Simulation summary

r²SCAN gives VMn2Sn [Fm-3m] (remark: doubtful) a density of states within about 0.2 eV of the Fermi level of 0.455 states/eV per atom, a mean Fermi velocity of 3.040 10⁵ m/s, a spin polarisation near the Fermi level of 4.86 % and a largest spin moment on one atom of 3.316 μB.
PBE gives Al3P2As [P3m1] an energy of formation of -0.57 eV/atom.
PBE predicts that CoPdAuIn [F-43m] (at 4 GPa) has a density of states at the Fermi level of 1.179 states/eV per atom, a mean Fermi velocity of 2.711 10⁵ m/s, a spin polarisation near the Fermi level of -70.35 % and a largest spin moment on one atom of 1.565 μB.
Experiment gives PbHfO3 (Pbam) a volume of 14.10 Å³/atom (100 K, diffraction). MACE-MPA-0 (machine-learned potential) predicts that PbHfO3 [R3m] has a volume of 14.7 Å³/atom.
MS2 predicts that ordered Sn0.5Si0.5O2 [Cmmm] (+4.5% shear deformation between [100] and [010]) has a calculated band gap of 2.59 eV.
LDA predicts that an isolated sheet of ordered Sn0.5Ge0.5S has a calculated smallest direct gap of 1.404 eV.
PBE predicts that RhCo2 [P-6m2] has a lattice constant a of 2.614 Å, a lattice constant c of 24.82 Å, a density of 9.979 g/cm³ and a mean distance to the nearest neighbour of 2.519 Å.
PBE predicts that NbAl12 [Im-3] has a volume of 17.3 Å³/atom.
PBE predicts that SrSnTe3 [P63/mmc] has an energy of formation of -0.52 eV/atom.
PBE predicts that InCuAl2O4 [P-6m2] has a density of 5.492 g/cm³, a mean distance to the nearest neighbour of 1.960 Å, a lattice constant a of 2.911 Å, a lattice constant c of 12.21 Å and a mean distance from the Al site to its 6 nearest neighbours of 1.939 Å.
PBEsol predicts that AlVTe4 [I-4] has a volume of 31.0 Å³/atom.
PBEsol gives ordered Hf0.25Zr0.25Ti0.5Si [Pm] (+2% equibiaxial strain in (010)) a longest distance from Zr to its first shell of neighbours of 2.966 Å and a strain normal to the (010) plane of -1.506 %.
PBE predicts that an isolated sheet of SnBiSbTe4 has an ionization energy of 5.08 eV.
rSCAN gives a sheet of CrMoO6 (+0.5% biaxial strain in its plane) a hole mass (harmonic mean over directions) of 1.222 m_e.
MACE-MPA-0 (machine-learned potential) gives Co2NiSi6 [P-3m1] (uniaxial strain ∥ [0001]: +2.4%, transverse dimensions constant) an energy relative to the unstrained cell of 7.046 meV/atom and a uniaxial stress, positive in tension of 6.761 GPa.
PET-MAD-S 1.6+D3(BJ) (machine-learned potential) gives ordered In0.5Ga0.25Al0.25As [Pmm2] a shear modulus (Hill average) of 31.77 GPa, a Young's modulus (Hill average) of 81.51 GPa, a Poisson's ratio (Hill average) of 0.283, a Vickers hardness (empirical estimate) of 4.797 GPa, a longitudinal speed of sound in a polycrystal of 4.506 km/s and a transverse speed of sound in a polycrystal of 2.479 km/s.